Computed values

[r²SCAN+D3(BJ)] Hf2VS4Te2 [Cm]: calculated electronic band gap = 0.00 eV
[DFT-LDA] CaB4O7 [Cmcm], +3.6% biaxial strain in the (001) plane: calculated electronic band gap = 6.24 eV
[DFT (PBEsol)] CoTa2 [I4/mcm, tetragonal], -3% uniaxial strain along [110]: calculated electronic band gap = 0.00 eV [measured: unstrained CoTa2 (C16, I4/mcm): band gap = 0 eV (a metal, no gap)]
[HSE06 hybrid DFT] Cs2AuAs [Cmcm]: calculated electronic band gap = 1.48 eV
[DFT (PBEsol)] ZrPdGa [P63/mmc]: calculated electronic band gap = 0.00 eV
[DD-RSH-CAM] KTlI2 [R-3m], at 2 GPa: calculated electronic band gap = 4.35 eV
[DFT (PBEsol)] RbInMo2O8 [P-3m1]: calculated electronic band gap = 4.16 eV
[HISS] Al3Ru4Nb [Cmmm, orthorhombic], +1.6% biaxial strain in the (100) plane, other dimensions held: calculated electronic band gap = 0.00 eV
[r²SCAN+rVV10] TiZrSe2Te2 [P3m1, trigonal], at 3 GPa: calculated electronic band gap = 0.00 eV
[DFT (PBEsol)] rock salt BiPu: calculated electronic band gap = 0.00 eV
[r2SCAN meta-GGA] CdCu2Y2 [Immm, orthorhombic], on the lattice of La2Cu2Cd: calculated electronic band gap = 0.00 eV
[HSE06+D3(BJ)] P [Pm-3m, cubic], at 10 GPa: calculated electronic band gap = 0.00 eV [measured: P (black phosphorus, Cmce) at ambient pressure: band gap = 0.36 eV (powder, microwave conductivity)]